Calculated properties

SCAN gives GeSi3 [P-4m2] an average volume per atom of 21 Å³/atom.

DFT (PBE) gives Sr3NbTi2O9 [P4/mmm] (-1.5% biaxial strain in the (001) plane) an average volume per atom of 12 Å³/atom.

DFT (PBE) gives PbHgSe2 [P3m1] an average volume per atom of 35 Å³/atom.

DFT-LDA gives Ba [Im-3m] an average volume per atom of 50 Å³/atom. As measured, it has a volume of 62.50 Å³/atom (5 K, diffraction).

PET-OMAD-S (machine-learned potential) gives B2 nickel monoaluminide an average volume per atom of 12 Å³/atom. Experiment gives NiAl (Pm-3m) a volume of 11.96 Å³/atom (diffraction).

DFT (PBE) predicts that Ta5W2C7 [R-3m] (at 10 GPa) has an average volume per atom of 11 Å³/atom.

DFT (PBE) predicts that ReCoCuPb [F-43m] has an average volume per atom of 15 Å³/atom.

PET-OMat-S (machine-learned potential) predicts that SmRh2InBi [I4mm] has an average volume per atom of 23 Å³/atom.

DFT-LDA predicts that Mg2HgIn2Si [Pm] has an average volume per atom of 21 Å³/atom.

PET-MAD-S 1.6 (machine-learned potential) predicts that zinc-blende AlP [F-43m] has an average volume per atom of 21 Å³/atom.

r2SCAN meta-GGA predicts that Cd2CrMoO8 [I-4m2] (remark: doubtful) has an average volume per atom of 14 Å³/atom.

DFT (PBE) gives alpha′-Ag3In an average volume per atom of 19 Å³/atom. As measured, it has a volume of 17.79 Å³/atom (diffraction).

vdW-DF-C09 predicts that Al4SiO8 [C2/m] (at 1.5 GPa) has an average volume per atom of 10 Å³/atom.

DFT (PBE) predicts that ZrSiC2 [P3m1] (P3m1 order with 38% unlike pairs) has an average volume per atom of 13 Å³/atom.

DFT (PBE) predicts that WSiC2 [P6_3mc] has an average volume per atom of 12 Å³/atom.

PW91 gives MgReSbBi [I4/mmm] an average volume per atom of 24 Å³/atom.